DFT results

CuMo$_{9}$Ti$_{2}$ (space group C2/m) was studied in EAM (force field), where its VRH shear modulus G equals 99.34 GPa, its E$_{VRH}$ equals 255.3 GPa, its polycrystalline Poisson's ratio ν (Hill average) equals 0.285, its speed of sound (longitudinal, polycrystalline) equals 6.059 km s⁻¹, its polycrystalline transverse sound velocity equals 3.322 km s⁻¹ and its Debye temperature from elastic constants equals 440.1 K.

V$_{2}$CaO$_{6}$ (space group Fm$\bar{3}$m) was studied in SevenNet-0 (machine-learned potential), where its VRH shear modulus G equals 89.93 GPa, its E$_{VRH}$ equals 232.6 GPa, its elastic stiffness coefficient c$_{11}$ equals 364.7 GPa, its elastic stiffness coefficient c$_{12}$ equals 98.53 GPa, its elastic stiffness coefficient c$_{44}$ equals 68.85 GPa and its polycrystalline Poisson's ratio ν (Hill average) equals 0.293.

Al$_{3}$Cd (space group P$\bar{6}$m2) was studied in DFT (LDA), where its VRH shear modulus G equals 24.44 GPa, its E$_{VRH}$ equals 66.47 GPa, its elastic stiffness coefficient c$_{11}$ equals 109.1 GPa, its elastic stiffness coefficient c$_{12}$ equals 64.47 GPa, its elastic stiffness coefficient c$_{13}$ equals 64.08 GPa and its elastic stiffness coefficient c$_{33}$ equals 107.3 GPa.

AlLiI$_{4}$ (space group I4$_{1}$md) was studied in PET-OMat-S+D3(BJ) (machine-learned potential), where its VRH shear modulus G equals 4.78 GPa, its E$_{VRH}$ equals 12.58 GPa, its maximum zone-centre phonon frequency ω$_{max}$ of the modelled cell equals 396.0 1/cm and its relative energy E$_{rel}$ (reference: P$\bar{4}$m2 ordering) equals -150.6 meV/atom.

MgZnAg$_{6}$ (space group P4/mmm) was studied in PET-OMAD-S (machine-learned potential), where its VRH shear modulus G equals 37.70 GPa, its E$_{VRH}$ equals 100.5 GPa, its elastic stiffness coefficient c$_{11}$ equals 132.9 GPa, its elastic stiffness coefficient c$_{12}$ equals 83.23 GPa, its elastic stiffness coefficient c$_{13}$ equals 84.71 GPa and its elastic stiffness coefficient c$_{33}$ equals 131.3 GPa.

TiSi$_{3}$Ge$_{4}$ (space group P$\bar{4}$3m) was studied in DFT (LDA), where its VRH shear modulus G equals 20.76 GPa, its E$_{VRH}$ equals 57.16 GPa, its elastic stiffness coefficient c$_{11}$ equals 102.2 GPa, its elastic stiffness coefficient c$_{12}$ equals 65.05 GPa and its elastic stiffness coefficient c$_{44}$ equals 22.34 GPa.

HfTiCu2Ge2 (space group Cmmm) was studied in PET-MAD-S 1.6 (machine-learned potential), where its VRH shear modulus G equals 70.46 GPa, its E$_{VRH}$ equals 179.9 GPa, its maximum zone-centre phonon frequency ω$_{max}$ of the modelled cell equals 266.4 1/cm and its relative energy E$_{rel}$ (reference: I4mm ordering) equals 0.659 meV/atom.

CoVSi (space group F$\bar{4}$3m) was studied in PET-OMat-S (machine-learned potential), where its VRH shear modulus G equals 95.86 GPa, its E$_{VRH}$ equals 246.2 GPa, its elastic stiffness coefficient c$_{11}$ equals 315.4 GPa, its elastic stiffness coefficient c$_{12}$ equals 127.7 GPa and its elastic stiffness coefficient c$_{44}$ equals 97.22 GPa.

Within MACE-MPA-0 (machine-learned potential), Hg$_{3}$S$_{2}$Se (space group Cm) is found to have a VRH shear modulus G of 13.48 GPa, an E$_{VRH}$ of 36.69 GPa, a polycrystalline Poisson's ratio ν (Hill average) of 0.361, a speed of sound (longitudinal, polycrystalline) of 2.922 km s⁻¹, a polycrystalline transverse sound velocity of 1.363 km s⁻¹ and a Debye temperature from elastic constants of 149.7 K.

Al$_{2}$Cu$_{2}$Co (space group Imm2) was studied in MACE-MPA-0 (machine-learned potential), where its VRH shear modulus G equals 44.46 GPa and its E$_{VRH}$ equals 119.0 GPa.

Within PET-OMat-S (machine-learned potential), MoHfN$_{2}$ (space group P$\bar{6}$m2) is found to have a VRH shear modulus G of 73.29 GPa, an E$_{VRH}$ of 200.3 GPa, a polycrystalline Poisson's ratio ν (Hill average) of 0.366, a speed of sound (longitudinal, polycrystalline) of 5.910 km s⁻¹, a polycrystalline transverse sound velocity of 2.714 km s⁻¹ and a Debye temperature from elastic constants of 391.1 K.

SnSi$_{4}$C$_{5}$ (space group P3m1) was studied in MACE-MPA-0 (machine-learned potential), where its VRH shear modulus G equals 127.7 GPa, its E$_{VRH}$ equals 313.5 GPa, its elastic stiffness coefficient c$_{11}$ equals 379.9 GPa, its elastic stiffness coefficient c$_{12}$ equals 103.0 GPa, its elastic stiffness coefficient c$_{13}$ equals 79.19 GPa and its elastic stiffness coefficient c$_{33}$ equals 448.6 GPa.

Within DFT-PBE, argutite (GeO$_{2}$) is found to have a VRH shear modulus G of 122.3 GPa, an E$_{VRH}$ of 305.2 GPa, an elastic stiffness coefficient c$_{11}$ of 257.5 GPa, an elastic stiffness coefficient c$_{12}$ of 141.9 GPa and an elastic stiffness coefficient c$_{13}$ of 150.1 GPa. Experiment gives it a shear modulus of 150 GPa (tetragonal), a Young's modulus of 378 GPa (tetragonal), a C11 of 337.2 GPa (single crystal, ultrasonics), a C12 of 188.2 GPa (rutile structure, 298 K) and a C13 of 187.4 GPa (rutile structure, 298 K).

B3AlAs2Bi2 (space group Cm) was studied in PET-OMat-S (machine-learned potential), where its VRH shear modulus G equals 45.44 GPa, its E$_{VRH}$ equals 113.8 GPa, its polycrystalline Poisson's ratio ν (Hill average) equals 0.252, its speed of sound (longitudinal, polycrystalline) equals 4.559 km s⁻¹, its polycrystalline transverse sound velocity equals 2.625 km s⁻¹ and its Debye temperature from elastic constants equals 321.1 K.

CsGeBrI$_{2}$ (space group P4/mmm) (keeping the CsGeClI$_{2}$ lattice) was studied in rev-vdW-DF2, where its VRH shear modulus G equals 14.24 GPa, its E$_{VRH}$ equals 36.12 GPa, its elastic stiffness coefficient c$_{11}$ equals 50.12 GPa, its elastic stiffness coefficient c$_{12}$ equals 6.10 GPa, its elastic stiffness coefficient c$_{13}$ equals 13.10 GPa and its elastic stiffness coefficient c$_{33}$ equals 75.17 GPa.

AlSc$_{2}$N$_{3}$ (space group Imm2) was studied in PET-OMat-S (machine-learned potential), where its VRH shear modulus G equals 58.57 GPa, its E$_{VRH}$ equals 155.5 GPa, its polycrystalline Poisson's ratio ν (Hill average) equals 0.327, its speed of sound (longitudinal, polycrystalline) equals 8.287 km s⁻¹, its polycrystalline transverse sound velocity equals 4.200 km s⁻¹ and its Debye temperature from elastic constants equals 592.4 K.